Simulation summary

| formula | symmetry | system | method | remark | result | experimental value |
|---|---|---|---|---|---|---|
| Cs3CuO | P63/mmc | +0.5% axial strain in the [1-100] direction | PBE+D3(BJ) | - | V/N 37.4 Å³ per atom | - |
| NbW | Cmmm | - | DFT-LDA | - | bulk modulus K 270 GPa | - |
| Nb6As5P | C2 | - | DFT (PBEsol) | - | V/N 16.9 Å³ per atom | - |
| ordered Ge0.5Si2.5N4 | Pm | biaxially strained by +3% in the (010) plane, cell otherwise fixed | GFN1-xTB (tight binding) | - | ΔE vs. the undeformed cell 26.89 meV/atom; average in-plane normal stress (+ tensile, − compressive) 11.68 GPa | - |
| Mo2Rh3 | P-3m1 | P = 5 GPa | DFT (PBE) | - | DOS within ~0.2 eV of EF 1.248 states/eV per atom | - |
| t-tellurium | - | - | PET-MAD-S 1.6+D3(BJ) (machine-learned potential) | without LO-TO splitting | highest Γ-point phonon frequency 135 1/cm | highest zone-centre phonon = 142 cm⁻¹ (Raman) |
| Ba2CaMoO6 | I4/m | - | PET-OMAD-S (machine-learned potential) | - | bulk modulus K 116 GPa | - |
| FeRu | P4/mmm | - | DFT (PBEsol) | doubtful | enthalpy of formation 0.14 eV/atom | - |
| CoNi2 | Fm-3m | - | SevenNet-0 (machine-learned potential) | without LO-TO splitting | highest Γ-point phonon frequency 246 1/cm | - |
| calcium titanium trioxide (CaTiO3) | R3m | - | DFT (PBEsol) | - | enthalpy of formation -3.21 eV/atom | CaTiO3 (Pnma): formation enthalpy = -1660 kJ/mol (298 K) |
| Ba3O7RhV | I4mm | - | DFT (PBEsol) | - | ρ_calc 6.729 g/cm^3; average nearest-neighbour interatomic distance 2.131 Å; cell parameter a 4.004 Å; cell parameter along the c axis 20.87 Å; mean distance d_avg of the 6 nearest atoms from the V site 1.947 Å | - |
| NiPtSi2 | Pmc21 | -2.4% axial strain in the [010] direction | DFT (PBE) | - | DOS within ~0.2 eV of EF 0.234 states/eV per atom; ΔE vs. the undeformed cell 4.002 meV/atom; uniaxial stress (+ tensile, − compressive) -4.119 GPa | - |
| CoMo4Ru | R-3m | P = 3 GPa | DFT (PBEsol) | - | V/N 15.7 Å³ per atom | - |
| ordered ReTe1.5S0.5 | - | sheet, fixed W2Te3S cell | DFT (PBEsol) | - | calculated electronic band gap 0.00 eV | - |
| PbSrSn2O6 | P4/mmm | - | DFT (PBE) | - | ρ_calc 7.463 g/cm^3; average nearest-neighbour interatomic distance 2.227 Å; cell parameter a 4.119 Å; cell parameter along the c axis 8.239 Å; mean distance d_avg of the 12 nearest atoms from the Pb site 2.931 Å | - |
| Si3As4 | I-43d | - | r2SCAN meta-GGA | - | DOS within ~0.4 eV of EF 0.237 states/eV per atom | - |
| Nb2Ti3W3N8 | P3m1 | +1% biaxial strain in the (0001) plane | PET-OMAD-S (machine-learned potential) | - | V/N 10.1 Å³ per atom | - |
| Bi2SeTe2 | - | sheet | DFT (PBEsol) | without LO-TO splitting | highest Γ-point phonon frequency 161 1/cm | - |
| Li2NbO6Ta | P4mm | - | DFT (PBE) | doubtful | directional harmonic mean hole mass ⟨1/mh*⟩⁻¹ 1.721 m_e | - |
| B4Co3Fe | Pm | - | DFT (PBEsol) | - | V/N 7.6 Å³ per atom | - |
| SeTeZr | - | sheet, uniaxially strained in-plane by +1%, normal to a shortest lattice vector | WC | - | calculated electronic band gap 0.00 eV | - |
| silver monobromide (AgBr) | F-43m | biaxially strained by +1% in the (001) plane | DFT-LDA | - | directional harmonic mean hole mass ⟨1/mh*⟩⁻¹ 0.498 m_e | unstrained AgBr (Fm-3m): hole mass = 0.79 m_e (single crystal, polaron mass; one of two values from band anisotropy, cyclotron resonance) |
| Co12NbTi3 | Cmmm | - | DFT (PBEsol) | - | V/N 11.1 Å³ per atom | - |
| CuAu-ordered Ga0.5Al0.5N | - | biaxially strained by -1.5% in the (110) plane | DFT-LDA | - | calculated minimum vertical band gap 2.913 eV | - |